At the DFT (PBE) level, K3LiCr2O8 [P-3m1] shows a lowest zone-centre optic mode frequency (negative when imaginary) of 26.24 cm-1, a mean clamped-ion dielectric constant of 2.897, a long-wavelength refractive index n$_∞$ averaged over polarisation directions of 1.702 and an extraordinary minus ordinary refractive index of 0.009.
In experiments on La2O3 (C-form, Ia-3), the optical gap is 5.6 eV (film, onset of strong absorption, UV absorption edge). According to GW (G0W0 from PBE), hexagonal La$_2$O$_3$ has a computed minimum direct band gap of 5.532 eV.
According to DFT (LDA), monoclinic Pb$_3$Ge [C2/m, monoclinic] has a near-Fermi-level density of states (DOS, window half-width ≈ 0.2 eV) of 0.517 states/eV per atom.
According to DFT (r2SCAN), trigonal MnBa$_3$Ge$_5$O$_{14}$ [P321, trigonal] has a largest single-site spin moment (m$_{max}$) of 4.540 Bohr magnetons.
At the GW (G0W0 from PBE) level, trigonal AlBN$_2$ [P3m1, trigonal] shows a computed minimum direct band gap of 6.468 eV.
According to GFN1-xTB (tight binding), rhombohedral ordered AlP$_{0.5}$As$_{0.5}$ [R3m, rhombohedral] has a second-order elastic constant C$_{44}$ of 29.33 GPa, a Poisson's ratio from the Hill-averaged bulk and shear moduli of 0.290, a Vickers hardness (empirical model) of 5.067 GPa, a longitudinal wave velocity of the polycrystalline aggregate of 6.055 km/s, a transverse acoustic velocity v$_T$ in polycrystalline form of 3.294 km/s and a Debye temperature from elastic constants of 393.7 K.
At the DFT (PBE) level, hexagonal FeCr$_3$YC [P6/mmm, hexagonal] shows a formation energy per atom of 0.11 eV atom⁻¹.
According to DFT (r2SCAN), rhombohedral Sn$_3$As$_5$ [R3m, rhombohedral] (at p = 1 GPa) has an average volume per atom of 23.4 Å³ per atom.
According to PET-MAD-S 1.6 (machine-learned potential), hexagonal AgLa$_3$ [P6$_3$/mmc, hexagonal] (at p = 2 GPa) (remark: doubtful: it relaxed to a cell whose proportions differ from the given one's by over 8%) has an average volume per atom of 28.3 Å³ per atom.
According to DFT (r2SCAN), rhombohedral Sn$_2$Si$_2$CGe$_3$ [R3m, rhombohedral] (at p = 1 GPa) has a near-Fermi-level density of states (DOS, window half-width ≈ 0.2 eV) of 0.163 states/eV per atom.
At the DFT (PBEsol) level, Y5Ga2N7 [R3m] shows an average volume per atom of 16.0 Å³ per atom.
At the DFT (PBE) level, Dy4Ni2InGe4 [C2/m] shows an a of 15.52 angstrom, a b-axis lattice constant of 4.244 angstrom, a c-axis length of 7.047 angstrom and a β angle of the conventional unit cell of 108.7 deg.
At the DFT (PBE) level, trigonal PbSn$_2$S$_3$ [P-3m1, trigonal] shows an average volume per atom of 25.7 Å³ per atom.
As measured, SnMg2 (Fm-3m) has a bulk modulus of 41.3 GPa (Voigt average from measured stiffnesses). According to PET-OMAD-S (machine-learned potential), antifluorite SnMg$_2$ [Fm-3m, cubic] has a bulk modulus of 45 GPa.
When unstrained RbZn4As3 (P4/mmm) is measured, the volume is 22.52 Å³/atom (200 K, diffraction). According to CHGNet 0.3.0+D3(BJ) (machine-learned potential), RbZn4As3 [P4/mmm] (+1.6% uniaxial strain along [110]) has an average volume per atom of 21.6 Å³ per atom.
At the DFT (PBEsol) level, tetragonal AlCdS$_2$F [P4/mmm, tetragonal] shows a near-Fermi-level density of states (DOS, window half-width ≈ 0.2 eV) of 0.172 states/eV per atom, a Hill-averaged shear modulus G$_H$ of 45.32 GPa, a Hill-averaged Young's modulus of 118.0 GPa, a second-order elastic constant C$_{11}$ of 166.4 GPa, a second-order elastic constant C$_{12}$ of 87.41 GPa and a second-order elastic constant C$_{13}$ of 36.46 GPa.
According to PBE+D3(BJ), famatinite-type Cu$_3$SbSe$_4$ has a near-Fermi-level density of states (DOS, window half-width ≈ 0.2 eV) of 0.325 states/eV per atom.
According to DFT (PBE), a two-dimensional structure of VSTe (remark: doubtful) has a workfunction of 4.53 eV.
According to DFT (PBE), trigonal ordered Cd$_{0.375}$Zn$_{0.625}$S [P3m1, trigonal] has an average volume per atom of 22.1 Å³ per atom.
At the PET-MAD-S 1.6 (machine-learned potential) level, CuSbC2O6 [R-3] (at 4.5 GPa) shows an average volume per atom of 10.7 Å³ per atom.
At the MACE-MPA-0 (machine-learned potential) level, orthorhombic Mo$_5$Ta [Cmmm, orthorhombic] shows an average volume per atom of 16.1 Å³ per atom.
At the PET-MAD-S 1.6 (machine-learned potential) level, rhombohedral SnC$_3$Si [R3m, rhombohedral] shows an average volume per atom of 11.8 Å³ per atom.
Measurements on AgScO2 (R-3m) find a = 3.211, c = 18.538 Å (3-layer polytype, powder). At the DFT (PBEsol) level, 3R-AgScO$_2$ shows a ρ of 5.652 g/cm^3, a mean distance to the closest neighbouring atom of 2.064 angstrom, an a of 3.196 angstrom, a c-axis length of 18.42 angstrom and a mean Sc-site bond distance (CN = 6) of 2.108 angstrom.
In experiments on unstrained CrTe (B8_1 (NiAs type), P63/mmc), the band gap is 0 eV (metallic, no gap). According to DFT (PBE), NiAs-type CrTe [P63/mmc] (+1.2% biaxial strain in the (11-20) plane) has a computed band gap E$_g$ of 0.00 eV.
In the lab, In0.5Ga0.5P (alloy, F-43m) at ambient pressure shows a band gap of 1.9 eV (295 K). According to DFT (PBEsol), monoclinic ordered In$_{0.5}$Ga$_{0.5}$P [Cm, monoclinic] (at p = 1.5 GPa) has a computed minimum direct band gap of 1.124 eV.
According to DFT (PBE), HfGeO4 [Pmn21] (remark: doubtful: it includes the strain energy of another functional's geometry) has a formation energy per atom of -2.45 eV atom⁻¹.
According to DFT (PBEsol), monoclinic ZrSiO$_4$ [P2/c, monoclinic] has a computed minimum direct band gap of 3.756 eV.
According to DFT (PBEsol), tetragonal Hf$_2$PbBaO$_6$ [P4/mmm, tetragonal] ((001)-plane biaxial strain: -3%) (remark: doubtful) has a strain energy of 35.56 meV/atom.
At the DFT (PBE) level, a two-dimensional structure of ordered YCI$_{0.5}$Br$_{0.5}$ (uniaxially strained by +1% along a shortest lattice vector) shows an a of 3.884 angstrom, a b-axis lattice constant of 7.159 angstrom, a mean distance to the closest neighbouring atom of 2.221 angstrom, a thickness between the outermost atoms of 6.785 angstrom, a shortest Br–X distance (X in the first shell) of 2.905 angstrom and a largest Br–ligand distance in the first coordination shell of 3.090 angstrom.
At the DFT (PBE) level, Mg4S2SeTe [P3m1] shows a formation energy per atom of -1.21 eV atom⁻¹.
According to DFT (PBE), orthorhombic ordered ScGa$_{0.5}$Al$_{0.5}$ [Cmmm, orthorhombic] has a ρ of 4.034 g/cm^3, a mean distance to the closest neighbouring atom of 2.948 angstrom, an a of 6.308 angstrom, a b-axis lattice constant of 7.699 angstrom, a c-axis length of 3.163 angstrom and a mean Sc-site bond distance (CN = 12) of 3.019 angstrom.
At the hybrid DFT (HSE06) level, VPO5 [C2/c] shows a computed band gap E$_g$ of 2.29 eV.